Computed values

Crystal	Symmetry	System	Method	Remark	Result	experiment
Cs2 Mg1 Sn1 Te4	#121	-	evGW@r2SCAN	-	computed band gap 2.84 eV	-
Na2MnSnBr6	R3	-	PET-OMat-S (machine-learned potential)	-	average volume per atom 30.9 A^3/atom	-
Ba2 Ca1 Pb1 Se4	#10	-	r2SCAN+rVV10	doubtful	orientationally averaged effective hole mass (harmonic average) 0.594 m0	-
Ag1 Cs1 Po1	#129	+1% biaxial strain in the (001) plane	DFT-r2SCAN	-	minimum optical phonon frequency ω_min at the Γ point (imaginary modes negative) 19.56 cm^-1	-
cubic BAs	-	+0.8% uniaxial strain along [110]	PET-OMat-S (machine-learned potential)	without LO-TO splitting	ω_max(Γ) 686 cm^-1	unstrained BAs (zinc blende, F-43m): highest zone-centre phonon 698 cm⁻¹ (single crystal, 294 K, Raman spectroscopy)
Co1 Fe2	#164	-	DFT-PBEsol	-	average volume per atom 11.0 A^3/atom	-
ordered AlP₀.₂₅As₀.₅Sb₀.₂₅	#82	-	PET-OMAD-S (machine-learned potential)	-	average volume per atom 23.6 A^3/atom	-
CrPt5	P-62m	-	HISS	not the ground state	computed band gap 0.00 eV	-
Ge1 Si2 Y2	#71	-	DFT-HSE06	-	elastic Debye temperature θ_D 413.7 K	-
Br4 Co1 Li1	#82	-	DFT-r2SCAN	-	ΔE_f -0.99 eV atom⁻¹	-
Li2 S4 Si1 Sr1	#121	-	DFT-PBEsol	-	minimum optical phonon frequency ω_min at the Γ point (imaginary modes negative) 108.5 cm^-1; ⟨ε_∞⟩ 4.859; long-wavelength index of refraction (isotropic average) 2.204; birefringence (n_e − n_o) -0.003	-
Co2Fe3	C2/m	-	DFT-r2SCAN	-	ΔE_f -0.13 eV atom⁻¹	-